Computed values

VAg₂LiO₄ [Pmn2₁]
functional: r²SCAN+rVV10
computed band gap: 1.83 eV

Li2MgSiSe4 [I-4]
functional: hybrid DFT (HSE06)
computed least direct gap: 3.90 eV
density: 3.32 g/cm³

BaSb₂O₄ [P1̄]
functional: DFT (r2SCAN)
volume: 18.5 Å³/atom

CoWB [Pnma]
functional: DFT (PBEsol)
volume: 10.0 Å³/atom
measured: volume = 10.20 Å³/atom (diffraction)

OsMn₃ [P4/mmm]
functional: DFT (r2SCAN)
volume: 13.8 Å³/atom

BaYMn2O5 [P4/mmm]
functional: DFT (PBE)
energy of formation: -2.42 eV/atom

VBiO₄ [Ama2]
functional: DFT (PBE)
energy of formation: -1.90 eV/atom

VCrTeBr₃ [Ima2]
functional: r²SCAN+U+rVV10
net moment: 1.00 μB/atom

FeNi₂LiO₄ [I4/mmm]
functional: DFT (r2SCAN)
volume: 8.8 Å³/atom

MgS₂O₆ [R3̄]
functional: DFT (r2SCAN)
computed band gap: 5.64 eV

CdTi(BO3)2 [R-3]
functional: DFT (r2SCAN)
net moment: 0.00 μB/atom

α-TiNI
functional: r²SCAN+D3
computed band gap of a free layer: 0.16 eV

Sc2ZnAl3 [P63/mmc]
functional: DFT (r2SCAN)
shear modulus: 67 GPa
Young's modulus: 162 GPa

NiSrO₃ [R3̄m]
functional: DFT (r2SCAN)
computed least direct gap: 0.41 eV

HgAgTlO₂ [C2/c], NSP calculation
functional: r²SCAN+rVV10
computed band gap: 1.82 eV

WTaB [Cmcm]
functional: DFT (PBE)
volume: 13.0 Å³/atom